How well do first-principles methods describe X2 phase Y2SiO5?

Lattice thermal conductivity at 300 K: calculated: Boltzmann equation in r²SCAN 3.74 W/(m K); DFT (r2SCAN) 3.7 W/(m K); Boltzmann equation in the hybrid HSE06, by the Boltzmann equation in HSE06 3.81 W/(m K) | lab: 4.4 W/(m K) (thermal conductivity, monoclinic C2/c, single crystal, 303 K, undoped); 3.5 W/(m K) (thermal conductivity, polycrystal, 295 K, approximate measured value quoted from Tian 2016)
Shear modulus: calculated: DFT (r2SCAN) 63 GPa; r²SCAN+rVV10 64 GPa | lab: 47 GPa (X2, ceramic)
Density: calculated: r²SCAN+rVV10 4.49 g/cm³; DFT (r2SCAN) 4.43 g/cm³; PBE0 4.42 g/cm³; hybrid DFT (HSE06) 4.41 g/cm³ | lab: 4.44 g/cm³ (monoclinic C2/c, single crystal); 4.54 g/cm³; 4490 kg/m³, or 4.49 g/cm³ (I2/a setting)
Formation energy: calculated: DFT (r2SCAN) -3.656 eV/atom; revPBE+D3 -3.357 eV/atom; r²SCANh -3.685 eV/atom; DFT (LDA) -3.727 eV/atom; hybrid DFT (HSE06) -3.52 eV/atom; PBE+D3 -3.438 eV/atom; DFT (PBE) -3.365 eV/atom; B3LYP -3.696 eV/atom; BLYP -3.51 eV/atom; r²SCAN+rVV10 -3.705 eV/atom; PBE0 -3.533 eV/atom; r²SCAN+D4 -3.701 eV/atom; RPBE -3.203 eV/atom; DFT (PBEsol) -3.485 eV/atom | lab: -2868 kJ/mol, or -3.716 eV/atom (formation enthalpy, high-temperature drop solution calorimetry)
Static dielectric constant: calculated: r²SCAN+D3 11.1; hybrid DFT (HSE06) 10.8; PBE0 10.7; DFT (LDA) 11.7; PBE+D3 11.7; B3LYP 10.9; r²SCAN0 10.2; revPBE+D3 11.9; RPBE 12.9; DFT (PBE) 12; r²SCANh 10.7; DFT (r2SCAN) 11; HSEsol 10.5; DFT (PBEsol) 11.6 | lab: 9.8 (least principal value, infrared generalized ellipsometry); 10.96 (middle principal value, infrared generalized ellipsometry); 10.21 (monoclinic, single crystal, along b, 6 K, multi-mode whispering gallery microwave resonator)
Band gap: calculated: an optimally tuned hybrid with spin-orbit coupling 7.65 eV; PBE0 7.21 eV; DFT (PBE) 4.83 eV; r²SCAN+D3 5.53 eV; r²SCAN+rVV10 5.45 eV; GW (G₀W₀@r²SCAN) 7.31 eV; DFT (PBEsol) 4.83 eV; DFT (LDA) 4.81 eV; DD-r²SCANH with spin-orbit coupling 7.98 eV; CAM-B3LYP 9.69 eV; B3LYP 6.71 eV; DFT (r2SCAN) 5.46 eV; BLYP 4.79 eV; hybrid DFT (HSE06) 6.51 eV | lab: 6.69 eV (optical gap, 8 K)